Simulation summary

Q: What does DFT (PBE) give for monoclinic In$_{2}$Al$_{3}$BN$_{6}$ [Cm, No. 8]?
A: The energy of formation is -0.54 eV per atom.

Task: estimate the r2SCAN+rVV10 result for Ca2SnGeF8 [P4mm] (at 3 GPa).
Answer: lattice constant a 4.075 Å, lattice constant c 9.323 Å, density 4.542 g/cm³, mean distance to the nearest neighbour 2.141 Å, shortest distance from Sn to its first shell of neighbours 2.104 Å and longest distance from Sn to its first shell of neighbours 2.187 Å

Q: What does PET-OMat-S (machine-learned potential) give for DyAlO3 [R-3c]?
A: The volume is 10.3 Å³ per atom.

Task: estimate the GFN1-xTB (tight binding) result for rhombohedral AuCu$_{6}$ [R-3m, No. 166].
Answer: lowest optical phonon at the zone centre (negative if imaginary) 25.40 cm⁻¹

Task: estimate the GFN1-xTB (tight binding) result for trigonal Ge$_{7}$Si [P3m1, No. 156] (uniaxial strain ε = -1.5% along [11-20]).
Answer: energy relative to the unstrained cell 1.531 meV/atom and uniaxial stress, positive in tension -1.407 GPa

Q: What does MACE-MPA-0 (machine-learned potential) give for FePdNi2 [R3m]?
A: The volume is 12.6 Å³ per atom.

Q: What does SevenNet-l3i5+D3(BJ) (machine-learned potential) give for monoclinic AuTeI [P2$_{1}$/c, No. 14] (biaxial ε$_{∥}$ = -3%, (010) plane) (remark: doubtful: it relaxed to a cell whose proportions differ from the given one's by over 8%)?
A: The energy relative to the unstrained cell is 5.971 meV/atom and the mean in-plane stress, positive in tension is -1.122 GPa.

Experiment gives unstrained BN (hexagonal, P63/mmc) a highest zone-centre phonon of 1370 cm⁻¹ (Lorentz oscillator parameters from literature infrared data).
Q: What does PBE+D3(BJ) give for w-BN [P6$_{3}$mc, No. 186] (biaxial ε$_{∥}$ = +1.5%, (0001) plane) (remark: without LO-TO splitting)?
A: The top optical phonon is 1103 cm⁻¹.

Task: estimate the DFT (PBEsol) result for rhombohedral Li$_{2}$VBiO$_{6}$ [R3, No. 146].
Answer: energy of formation -1.80 eV per atom

Task: estimate the DFT (PBEsol) result for tetragonal SrPd$_{2}$As$_{2}$ [I4/mmm, No. 139] (biaxial ε$_{∥}$ = +1%, (001) plane).
Answer: energy relative to the unstrained cell 1.110 meV/atom and mean in-plane stress, positive in tension 1.165 GPa

Q: What does DFT (PBEsol) give for L10 FePt (biaxial ε$_{∥}$ = +0.5%, (001) plane) (remark: without LO-TO splitting)?
A: The top optical phonon is 238 cm⁻¹.

Task: estimate the SCAN result for Fe5Co2Pd2Ni [Amm2].
Answer: density of states within about 0.2 eV of the Fermi level 0.649 states/eV per atom, spin polarisation near the Fermi level -60.98 % and largest spin moment on one atom 3.143 μB

Q: What does PET-OMat-S (machine-learned potential) give for tetragonal NiRu [P4/mmm, No. 123] (keeping the NiFe lattice)?
A: The lowest optical phonon at the zone centre (negative if imaginary) is 224.6 cm⁻¹.

Q: What does optB88-vdW give for trigonal Ga$_{8}$TeSe$_{7}$ [P3m1, No. 156] (remark: doubtful: it includes the strain energy of another functional's geometry)?
A: The energy of formation is -0.54 eV per atom.

Q: What does SCAN give for tetragonal La$_{2}$CoCuSb$_{4}$ [P-4m2, No. 115]?
A: The density of states within about 0.2 eV of the Fermi level is 0.375 states/eV per atom, the spin polarisation near the Fermi level is -7.44 % and the largest spin moment on one atom is 1.750 μB.

Q: What does AM05 give for hexagonal Cd$_{3}$B$_{2}$Pb$_{3}$C$_{2}$ [P-6m2, No. 187]?
A: The density of states within about 0.2 eV of the Fermi level is 0.404 states/eV per atom.

Task: estimate the PW91 result for tetragonal Ca$_{2}$HfGeO$_{6}$ [P4/mmm, No. 123].
Answer: computed smallest direct gap 2.699 eV

Task: estimate the DFT (r2SCAN) result for tetragonal Co$_{2}$SSe [P4mm, No. 99] (remark: doubtful: it includes the strain energy of another functional's geometry).
Answer: energy of formation -0.27 eV per atom

Task: estimate the PET-OMat-S (machine-learned potential) result for rhombohedral ScPb$_{3}$B$_{3}$ [R3m, No. 160].
Answer: bulk modulus 46 GPa

Q: What does MACE-MPA-0 (machine-learned potential) give for Mg2Co [P6222]?
A: The elastic constant C44 is 16.48 GPa, the Poisson's ratio (Hill average) is 0.334, the longitudinal speed of sound in a polycrystal is 5.285 km/s, the transverse speed of sound in a polycrystal is 2.641 km/s and the elastic Debye temperature is 342.0 K.

Q: What does DFT (PBE) give for Li2VTaO6 [R3]?
A: The density is 5.236 g/cm³, the mean distance to the nearest neighbour is 1.874 Å, the lattice constant a is 5.106 Å, the lattice constant c is 14.40 Å and the mean distance from the V site to its 6 nearest neighbours is 1.932 Å.

Experiment gives Cu (Fm-3m) a shear modulus of 44 GPa (approximate value), a Young's modulus of 125 GPa (annealed), a C11 of 168 GPa (fcc, single crystal), a C12 of 121 GPa (fcc, single crystal), a C44 of 75.39 GPa (single crystal, 300 K) and a Poisson's ratio of 0.34 (isotropic).
Task: estimate the DFT (PBEsol) result for cubic Cu [Fm-3m, No. 225] (remark: doubtful).
Answer: shear modulus (Hill average) 62.36 GPa, Young's modulus (Hill average) 167.3 GPa, elastic constant C11 218.8 GPa, elastic constant C12 155.2 GPa, elastic constant C44 97.61 GPa and Poisson's ratio (Hill average) 0.342

Q: What does PBE+rVV10L give for Co4HfZrSi4 [C2/m] (-2.4% biaxial strain in the (001) plane)?
A: The density of states within about 0.2 eV of the Fermi level is 0.525 states/eV per atom.

Q: What does PBE+D3(BJ) give for hexagonal AlBNP [P-6m2, No. 187]?
A: The elastic constant C44 is 9.18 GPa and the Poisson's ratio (Hill average) is 0.254.

Task: estimate the r2SCAN+SOC result for trigonal ScGa$_{2}$BN$_{4}$ [P3m1, No. 156].
Answer: volume 10.8 Å³ per atom

Q: What does rev-vdW-DF2 give for rhombohedral GeTiO$_{3}$ [R-3, No. 148]?
A: The volume is 14.2 Å³ per atom.

Task: estimate the CHGNet 0.3.0+D3(BJ) (machine-learned potential) result for trigonal Sc$_{2}$AlN$_{3}$ [P-3m1, No. 164].
Answer: lowest optical phonon at the zone centre (negative if imaginary) 140.2 cm⁻¹

Q: What does DFT (PBE) give for orthorhombic ZrTi$_{2}$VSi$_{4}$ [Pmmm, No. 47] (shear strain of +3% between the [100] and [010] directions)?
A: The density of states within about 0.2 eV of the Fermi level is 0.565 states/eV per atom.

Task: estimate the RPBE result for orthorhombic Ta$_{2}$W$_{3}$Re [Cmm2, No. 35].
Answer: computed band gap 0.00 eV

Q: What does PBE+D3(BJ) give for rhombohedral HAsSe$_{3}$ [R-3, No. 148]?
A: The energy of formation is 0.23 eV per atom.

In experiments on CoP (Pnma), the volume is 11.66 Å³/atom (diffraction).
Q: What does DFT-LDA give for hexagonal CoP [P6$_{3}$/mmc, No. 194]?
A: The volume is 11.3 Å³ per atom.

Task: estimate the DFT (PBEsol) result for orthorhombic MnFePdNi$_{5}$ [Immm, No. 71] (biaxial ε$_{∥}$ = -1.2%, (010) plane).
Answer: volume 11.2 Å³ per atom